DFT results

Within PBEsol+D3(BJ), wurtz-stannite AgCd2GaS4 (remark: doubtful: it includes the strain energy of another functional's geometry) is found to have a formation energy per atom of -0.60 eV per atom. Sc2GaAlO6 (R3) was studied in PBEsol, where its directional harmonic mean hole mass ⟨1/m_h*⟩⁻¹ equals 1.586 mₑ. hexagonal-diamond germanium (P63/mmc) was studied in rSCAN, where its mean atomic volume equals 22.8 A^3/atom. Experimentally, Ge (Fd-3m) has a volume of 22.64 Å³/atom (298 K, diffraction). Within r2SCAN+D4, SiO2 (silica) (P6222) (under biaxial strain of +2% in the (11-20) plane) is found to have a m_e* of 0.52 mₑ. Experiment gives SiO2 (amorphous) an electron mass of 0.5 m_e (film, tunnelling effective mass, thermally grown thin oxide, Fowler-Nordheim tunnelling). MgCu2 (P6/mmm) was studied in rSCAN (remark: doubtful), where its near-Fermi-level density of states (DOS, window half-width ≈ 0.2 eV) equals 0.370 states/eV per atom and its mean carrier speed at the Fermi energy equals 9.246 10⁵ m/s. TiRu (Pm-3m) (3 GPa) was studied in PBEsol, where its mean atomic volume equals 13.9 A^3/atom. Experimentally, TiRu (Pm-3m) at ambient pressure has a volume of 14.42 Å³/atom (diffraction). PbGe11 (P3m1) was studied in PBEsol, where its near-Fermi-level density of states (DOS, window half-width ≈ 0.4 eV) equals 0.131 states/eV per atom. Within PET-MAD-S 1.6 (machine-learned potential), TaC (P-6m2) (on the lattice of WC) is found to have a frequency of the lowest Γ-point optical mode (negative values denote imaginary frequencies) of 476.7 cm^-1. Fe3InO6 (R3) was studied in PBEsol, where its maximum atom-resolved spin moment equals 3.778 μ_B. CdMnVO4 (Cmcm) was studied in PBE+U, where its lattice constant a equals 6.069 Å, its b equals 9.387 Å and its cell length c equals 6.745 Å. Sb2S2Te (I4/mmm) (3 GPa) was studied in r2SCAN (remark: doubtful), where its near-Fermi-level density of states (DOS, window half-width ≈ 0.2 eV) equals 0.101 states/eV per atom. Within PBEsol, Cs3NbO8 (I-42m) is found to have a low-frequency dielectric constant of 10.0. Within PBEsol, Ti3MoCN3 (Amm2) (-2% biaxial strain in the (001) plane) is found to have a longest Mo bond length in the first coordination shell of 2.284 Å and a strain component in the direction normal to (001) of 1.161 %. KLaNb2O6 (P4/mmm) was studied in AM05, where its formation energy per atom equals -2.81 eV per atom. In3GaO6 (R-3) (R-3 order with 50% unlike pairs) was studied in r2SCAN+D3(BJ)-ATM, where its formation energy per atom equals -1.89 eV per atom. An isolated sheet of SnO2 (tin dioxide) (same cell size and shape as PtO2) was studied in LDA, where its electron affinity equals 5.69 eV. Y2ZrO5 (Pnma) (+2% [001] uniaxial strain) was studied in MACE-MPA-0 (machine-learned potential), where its strain energy equals 2.244 meV per atom and its tension-positive uniaxial stress equals 2.431 GPa. ScAgHf2O6 (I-42m) was studied in PBEsol, where its formation energy per atom equals -2.91 eV per atom. CaLa2S4 (calcium lanthanum sulfide) (I-42d) (under biaxial strain of -2% in the (001) plane) was studied in PBEsol, where its m_e* equals 0.51 mₑ. MgCrAs (Pnma) was studied in PBE, where its formation energy per atom equals -0.24 eV per atom. Within PBE, Y5N3P2 (R-3m) is found to have a near-Fermi-level density of states (DOS, window half-width ≈ 0.2 eV) of 0.157 states/eV per atom. Within PBE+D3, SnSiS4 (P2) (remark: doubtful) is found to have a directional harmonic mean hole mass ⟨1/m_h*⟩⁻¹ of 1.599 mₑ. HfZrSi2O8 (I-4m2) (-0.8% [100] uniaxial strain) was studied in PBEsol, where its cell length c equals 5.988 Å, its mass density equals 5.841 g/cm³, its average nearest-neighbor distance ⟨d_NN⟩ equals 1.709 Å, its min. O–1NN distance equals 1.630 Å, its longest O bond length in the first coordination shell equals 1.632 Å and its mean ε_trans equals 0.148 %. Within PBE, rock-salt niobium nitride is found to have an elastic stiffness c44 of 74.21 GPa, a Poisson's ratio from the Hill-averaged bulk and shear moduli of 0.322, a longitudinal wave velocity of the polycrystalline aggregate of 7.614 km/s, an aggregate shear-wave velocity V_S of 3.900 km/s and a Debye temperature from elastic constants of 586.4 K. In experiments on NbN (Fm-3m), the C44 is 117 GPa (295 K, neutron scattering), the Poisson's ratio is 0.26 (sound velocity) and the Debye temperature is 363 K (calorimetric, heat capacity). In experiments on NbN (hexagonal epsilon-NbN, P63/mmc), the longitudinal speed of sound is 8.77 km/s (ceramic, 300 K, ultrasonic interferometry) and the transverse speed of sound is 4.91 km/s (ceramic, 300 K, ultrasonic interferometry).